Q: What does PET-OMat-S (machine-learned potential) give for Li$_2$MgBr$_4$ (No. 65)?
A: The formation energy is -1.65 eV/atom.

Q: What does r2SCAN give for Sc$_6$Zn$_6$SnPb$_2$ (No. 12)?
A: The formation energy is -0.44 eV/atom.

Q: What does r2SCAN give for MnP-type WP (No. 62)?
A: The formation energy is -0.39 eV/atom.

Q: What does rev-vdW-DF2 give for Ti$_2$ZrSnS$_8$ (No. 10)?
A: The formation energy is -1.23 eV/atom.

Q: What does LDA give for AlGa$_4$NP$_4$ (No. 160) (remark: doubtful: it includes the strain energy of another functional's geometry)?
A: The formation energy is -0.45 eV/atom.

Q: What does MACE-MPA-0 (machine-learned potential) give for Zr$_4$HgC$_2$Bi (No. 187)?
A: The formation energy is -0.69 eV/atom.

Task: estimate the PET-OMat-S+D3(BJ) (machine-learned potential) result for Zr2SnSe6 (P-31m).
Answer: formation energy -0.96 eV/atom

Q: What does TM give for ScSb (No. 198)?
A: The formation energy is -0.89 eV/atom.
Experiment gives ScSb (Fm-3m) a formation enthalpy of -224 kJ/mol (298 K, direct synthesis calorimetry).